With PBEsol, we obtain for C1 Fe1 Y3 [#63] a bulk modulus of 66 GPa. With r2SCAN, we obtain for Fe2Co [P-3m1] a bulk modulus of 197 GPa. With r2SCAN, we obtain for ScIr5PtSnB [Imm2] a bulk modulus of 264 GPa. Calculations on Ac2 O7 W2 [#88] with r2SCAN+U yield a bulk modulus of 178 GPa. Calculations on trititanium pentoxide [#14] with r2SCAN+U yield a bulk modulus of 192 GPa. With r2SCAN, we obtain for ZrMn2FeIr4Ga2 [P4/mmm] a bulk modulus of 195 GPa. Calculations on Mg4CoFe10O20 [I41/a] with r2SCAN+U yield a bulk modulus of 176 GPa. Calculations on Sc5Ir2Bi [I4/mcm] with r2SCAN yield a bulk modulus of 64 GPa. Calculations on Al2 Mn3 [#146] with r2SCAN yield a bulk modulus of 79 GPa. Calculations on YPtBi [F-43m] with r2SCAN+rVV10 yield a bulk modulus of 101 GPa. Calculations on C6 Cr1 Ga5 Ta12 [#189] with PBEsol yield a bulk modulus of 214 GPa. Calculations on Mg3 N1 Sb1 [#164] with r2SCAN yield a bulk modulus of 77 GPa. When Bi (I, R-3m) is measured, the bulk modulus is 31.5 GPa. Calculations on bismuth [#166] with r2SCAN+rVV10 yield a bulk modulus of 29 GPa. Calculations on HfFeGe [P-62m] with r2SCAN yield a bulk modulus of 146 GPa. Calculations on Al1 C1 Fe2 [#166] with PBEsol yield a bulk modulus of 196 GPa. Calculations on Al4 Co3 Rh4 Zn1 [#123] with r2SCAN yield a bulk modulus of 195 GPa. With r2SCAN, we obtain for As1 Co1 Mn1 [#62] a bulk modulus of 91 GPa. Calculations on Al3 Mn1 Ru2 [#164] with r2SCAN yield a bulk modulus of 183 GPa. With r2SCAN, we obtain for Fe2 O4 Zr1 [#82] a bulk modulus of 195 GPa. Calculations on Al2 Mn1 Ni1 Rh1 [#107] with r2SCAN yield a bulk modulus of 151 GPa. With r2SCAN, we obtain for Cu4 Na3 O8 [#12] a bulk modulus of 58 GPa. With r2SCAN, we obtain for Laves phase Mg2Cu3Si a bulk modulus of 110 GPa. With r2SCAN, we obtain for Li1 Mn2 Zn1 [#216] a bulk modulus of 61 GPa. Experiment gives MgSe (Fm-3m) a bulk modulus of 62.8 GPa (powder, energy-dispersive X-ray diffraction under pressure). Calculations on zinc-blende magnesium selenide with r2SCAN+rVV10 yield a bulk modulus of 51 GPa.